Li$_{6}$SiAs in P4/mmm by r2SCAN+rVV10 => formation energy per atom -0.49 eV atom⁻¹
LiNiSn in R$\bar{3}$m, wavelength: 633, thickness: 10 by PBEsol => C* 9, solar-weighted absorptance of a planar surface 37 %, visible light transmittance of a film 10 nm thick 34 %, hyperbolic bandwidth 0.00 eV, ΔR between polarizations at 633 nm 14 points, mean absorption cross section per unit volume of a small sphere in water at wavelengths from 400 to 700 nm 23.5 μm² per μm³
Na$_{5}$Sn in F$\bar{4}$3m by r2SCAN => solar-weighted absorptance of a planar surface 36 %, LSPR quality factor −ε′/ε″ (λ = 555 nm) 0.61, reflectivity at 555 nm 58 %, visible light transmittance of a film 10 nm thick 35 %, ΔR between polarizations at 555 nm 0 points, intermediate principal plasma energy normalized to the largest 1
Cs2Sn2O3 in R-3m by r2SCAN+rVV10 => theoretical density 5.16 g/cm³, energy relative to competing phases 16 meV atom⁻¹, cohesive energy (E$_{coh}$) 4.05 eV atom⁻¹ [experiment: Cs2Sn2O3 (orthorhombic, Pnma): density = 4.84 g/cm³]
NaSn$_{2}$Br$_{5}$ in P2$_{1}$/m by HSE06 => theoretical smallest direct gap 3.04 eV
gallia (Ga$_{2}$O$_{3}$) in R3m by r2SCAN+rVV10 => cell volume per atom 11.0 A^3/atom [experiment: Ga2O3 (C2/m): volume = 10.44 Å³/atom (273 K, diffraction)]
SrCa$_{2}$MgSi$_{2}$ in Pmc2$_{1}$ by r2SCAN+rVV10 => cell volume per atom 26.1 A^3/atom
calcium metagermanate perovskite in Pnma by HSE06 => theoretical smallest direct gap 3.96 eV
CsIBr2 in R-3m by r2SCAN+rVV10 => pressure derivative of the average refractive index (dn/dP) 62.31 10⁻³ per GPa, highest photoelastic stress coefficient 57.38 per TPa, highest AO figure of merit for longitudinal acoustic waves 143.35 10⁻¹⁵ s³/kg, largest Brillouin scattering figure of merit n⁷p²/ρv 1362 10⁻⁹ m² s/kg
YMgTl in P$\bar{6}$2m by r2SCAN+rVV10 => largest plasma energy ħω_p along any direction 1.95 eV, difference between the maximum and minimum plasma frequencies 0.84 eV
Zn5N2Te2 in C2 by r2SCAN => cell volume per atom 22.4 A^3/atom
NaBrO2 in C2/c by r2SCAN (remark: without LO-TO splitting) => ω$_{max}$(Γ) 709 cm⁻¹